First-principles data

DFT-PBEsol predicts that chalcopyrite-type LiN<sub>2</sub>P (+2% uniaxial strain along [100]) has a volume per atom of 9.4 Å^3/atom. As measured, unstrained LiN2P (I-42d) has a volume of 9.31 Å³/atom (diffraction). SevenNet-0 (machine-learned potential) gives rock-salt CaSe in Fm-3m (+2.4% biaxial strain in the (001) plane) a volume per atom of 27.4 Å^3/atom. DFT (LDA) predicts that tetragonal CdPbS<sub>2</sub> in P-4m2 has a volume per atom of 28.3 Å^3/atom. PET-OMAD-S (machine-learned potential) gives cubic AgAsMg in F-43m a volume per atom of 19.8 Å^3/atom. As measured, AgAsMg (F-43m) has a volume of 20.25 Å³/atom (diffraction).